Simulation summary

When a sheet of PbMn2I6 (C2/m) (1 layer) is calculated with r2SCAN+D3(BJ), the largest local spin magnetic moment μ_spin is 4.651 μ_B.
We ran DFT (PBEsol) on the (001) surface of NdP (Fm-3m) (5.8 Å film) and found that its largest local spin magnetic moment μ_spin is 3.044 μ_B.
We ran HSE06 hybrid DFT on NaLiMn2Cl6 (R3) and found that its largest local spin magnetic moment μ_spin is 4.591 μ_B.
When the EuF3(100) surface (No. 62) (film 9.9 angstroms in thickness) is calculated with HSE06 hybrid DFT, the largest local spin magnetic moment μ_spin is 5.940 μ_B.
We ran HSE06 hybrid DFT on a neutral Mo vacancy (site 2 of 2) in Mo3VSe8 (P-6m2) (36-atom cell) and found that its largest local spin magnetic moment μ_spin is 1.284 μ_B.
We ran DFT (PBEsol) on a W atom occupying a Cd lattice site in CdIn2O4 (No. 141) (substituted fraction x = 1/4) (remark: doubtful: differences from other cells or methods may come from unequal k-meshes, smearings or other settings) and found that its largest local spin magnetic moment μ_spin is 0.125 μ_B.
When MgMn4ZnSe6 (No. 38) is calculated with r2SCAN meta-GGA, the largest local spin magnetic moment μ_spin is 4.474 μ_B.
We ran HSE06 hybrid DFT on the perovskite YVO3(001) surface (No. 62) (film 10.4 angstroms in thickness) and found that its largest local spin magnetic moment μ_spin is 1.634 μ_B.
When the Mn4CuO8(100) surface (No. 12) (film 7.6 angstroms in thickness) is calculated with DFT (PBEsol), the largest local spin magnetic moment μ_spin is 3.298 μ_B.
When the NaFeO6I(11-20) surface (No. 149) (film 5.0 angstroms in thickness) is calculated with PBEsol+U, the largest local spin magnetic moment μ_spin is 3.246 μ_B.
We ran HLE17 on TlCrBF6 (No. 1) and found that its largest local spin magnetic moment μ_spin is 3.808 μ_B.
When neutral H in an interstitial position in Y2Fe3Al (No. 194) (36-atom supercell) is calculated with DFT (PBEsol) (remark: doubtful), the largest local spin magnetic moment μ_spin is 1.632 μ_B.
We ran DFT-LDA on the MgVO3(010) surface (No. 63) (film 5.1 angstroms in thickness) and found that its largest local spin magnetic moment μ_spin is 1.101 μ_B.
We ran r2SCAN meta-GGA on bixbyite Mn2O3 (No. 206) and found that its largest local spin magnetic moment μ_spin is 3.566 μ_B. In experiments on Mn2O3 (Pbca), the ordered moment is 4.2 μB (for Mn, 2 K, neutron powder diffraction).
We ran r2SCAN meta-GGA on VMo2CrO6 (No. 146) (remark: doubtful) and found that its largest local spin magnetic moment μ_spin is 2.198 μ_B.
When NdH2O2Cl (P21/m) is calculated with GAM, the largest local spin magnetic moment μ_spin is 3.082 μ_B.
We ran r2SCAN+rVV10 on a free-standing 2D crystal of Mo2VSe6 (No. 8) (1L nanosheet) and found that its largest local spin magnetic moment μ_spin is 0.989 μ_B.
When a free-standing 2D crystal of VCl3 (No. 162) (2-layer stack) is calculated with r2SCAN+D3(BJ), the largest local spin magnetic moment μ_spin is 1.815 μ_B.
We ran DD-r2SCANH on a W atom occupying a La lattice site (site 1 of 2) in cubic La2O3 (No. 206) (substituted fraction x = 1/16) (remark: doubtful: differences from other cells or methods may come from unequal k-meshes, smearings or other settings) and found that its largest local spin magnetic moment μ_spin is 1.836 μ_B.
When the CaMnOS(100) surface (No. 36) (film 5.6 angstroms in thickness) is calculated with DFT (PBEsol) (remark: not the ground state), the largest local spin magnetic moment μ_spin is 3.784 μ_B.
When the Cs2RhF4Cl2(100) surface (No. 139) (film 3.5 angstroms in thickness) is calculated with PBEsol+SOC, the largest local spin magnetic moment μ_spin is 0.572 μ_B and the max. abs. orbital moment on a single atom is 0.299 μ_B.
We ran r2SCAN meta-GGA on the MnZn2N3(110) surface (No. 36) (film 9.4 angstroms in thickness) (remark: not the ground state; doubtful: the result may have an error that comes from the set-up or the analysis) and found that its largest local spin magnetic moment μ_spin is 1.813 μ_B.
When an Au atom occupying a W lattice site in WO3 (No. 113) (12.5% Au substitution) is calculated with EV93, the largest local spin magnetic moment μ_spin is 0.095 μ_B.
We ran HSE06 hybrid DFT on Rb2LiTiCl6 (No. 164) and found that its largest local spin magnetic moment μ_spin is 0.865 μ_B.
We ran DSH on a Ru atom occupying a Hf lattice site in HfGeO4 (No. 88) (25% Ru substitution) (remark: doubtful: differences from other cells or methods may come from unequal k-meshes, smearings or other settings) and found that its largest local spin magnetic moment μ_spin is 1.476 μ_B.
We ran DFT-LDA on Mn2As2O7 (C2/m) (remark: not the ground state) and found that its largest local spin magnetic moment μ_spin is 4.735 μ_B.
When Se substituting for Cl in Rb2AuCl (R-3m) (1 in 7) is calculated with DFT (PBEsol) (remark: doubtful: two programs disagree under PBEsol), the largest local spin magnetic moment μ_spin is 0.464 μ_B.
We ran DFT (PBEsol) on Ag2FeGeSe4 (No. 31) and found that its largest local spin magnetic moment μ_spin is 3.006 μ_B.
We ran r2SCAN meta-GGA on CrSbSe (No. 198) and found that its largest local spin magnetic moment μ_spin is 3.160 μ_B.
When MgMnBi2S4Br2 (C2/m) is calculated with DFT (PBEsol) (remark: not the ground state), the largest local spin magnetic moment μ_spin is 4.231 μ_B.
When a neutral Cr vacancy in CeCr4Mn3O12 (Im-3) (40-atom cell) is calculated with DFT (PBEsol) (remark: not the ground state), the largest local spin magnetic moment μ_spin is 3.151 μ_B.
When the FeSbSe(001) surface (No. 14) (film 11.3 angstroms in thickness) is calculated with r2SCAN meta-GGA (remark: doubtful), the largest local spin magnetic moment μ_spin is 2.831 μ_B.